Ba2Zn4BiP3 (space group #21) / MACE-MPA-0 (machine-learned potential) (remark: doubtful: it relaxed to a cell whose proportions differ from the given one's by over 8%) / atomic volume 23 Å³/atom
CaLaZnIn (space group #216) / r2SCAN meta-GGA / atomic volume 28 Å³/atom
CaAgSCl (space group #160) / r²SCAN+rVV10 / atomic volume 24 Å³/atom
RuCuAl6 (space group #225) / r2SCAN meta-GGA / atomic volume 14 Å³/atom
Hg4Zn4Se7S (space group #1) / Stillinger-Weber (force field) / atomic volume 25 Å³/atom
Mg2CdZnTe4 (space group #82) / PET-OMAD-S (machine-learned potential) / atomic volume 32 Å³/atom
MgTiIrAl (space group #216) / DFT (PBEsol) / atomic volume 15 Å³/atom
Cs2CdCl2Br2 (space group #139) / SOGGA / atomic volume 34 Å³/atom
Al4PAs2Sb (space group #121), under uniaxial strain of +2% in the [100] direction / r2SCAN meta-GGA / atomic volume 24 Å³/atom
Sc2PbSnO6 (space group #146), +1% isotropic strain within the (0001) plane / SG4 / atomic volume 13 Å³/atom
ZrCu2Ga (space group Fm-3m) / r²SCAN+SOC / atomic volume 15 Å³/atom
Zn2SnSiAs4 (space group I-42m) / HSE06 hybrid DFT / atomic volume 23 Å³/atom
eta-AuSn4 (space group #68) / HSE06 hybrid DFT / atomic volume 25 Å³/atom [expt.: AuSn4 (Aea2): volume 24.84 Å³/atom (diffraction)]
CaCu2As2 (space group #164) / DFT-LDA / atomic volume 18 Å³/atom
Cs2Rb2CdP2 (space group R-3m) / DFT (PBEsol) / atomic volume 41 Å³/atom
Ga7P2As2Sb3 (space group #160) / PET-OMat-S (machine-learned potential) / atomic volume 26 Å³/atom
calcium fluorotitanate (space group #12) / DFT (PBEsol) / atomic volume 17 Å³/atom [expt.: CaTiF6 (R-3m): volume 16.99 Å³/atom (diffraction)]
AgCuAl4 (space group P4/mmm) / vdW-DF2 / atomic volume 19 Å³/atom
LaAg4Ga2 (space group I4/mmm) / rMS-RPBEl / atomic volume 19 Å³/atom
Sc10CuAu (space group I4/mmm) / DFT (PBEsol) / atomic volume 22 Å³/atom
Mo3Ir (space group #223), under uniaxial strain of -2% in the [111] direction / HSE12 / atomic volume 15 Å³/atom
KLiS (space group #129) / DFT (PBEsol) / atomic volume 21 Å³/atom
YVO4 (space group I41/amd) / PET-OMat-S (machine-learned potential) / atomic volume 14 Å³/atom [expt.: volume 13.28 Å³/atom (diffraction)]
cobalt diantimonide (space group #140) / DFT-LDA / atomic volume 19 Å³/atom
Mg3CdTe4 (space group P-43m) / PET-OMat-S (machine-learned potential) / atomic volume 35 Å³/atom
InSn (space group P4/mmm) / HSE06 hybrid DFT / atomic volume 27 Å³/atom
BaPt3Ag2 (space group #191) / r2SCAN meta-GGA / atomic volume 20 Å³/atom
Mg2Cu2Al (space group #71) / MACE-MPA-0 (machine-learned potential) / atomic volume 17 Å³/atom
SrMg2Ti2O7 (space group Imm2), at 12 GPa / r2SCAN meta-GGA / atomic volume 10 Å³/atom
CaTe (space group P63/mmc) / MACE-MPA-0 (machine-learned potential) / atomic volume 33 Å³/atom [expt.: CaTe (Fm-3m): volume 31.93 Å³/atom (diffraction)]
CrNi4 (space group #87) / DFT-LDA / atomic volume 10 Å³/atom
BaLaPt2Zn2 (space group #164) / r2SCAN meta-GGA / atomic volume 24 Å³/atom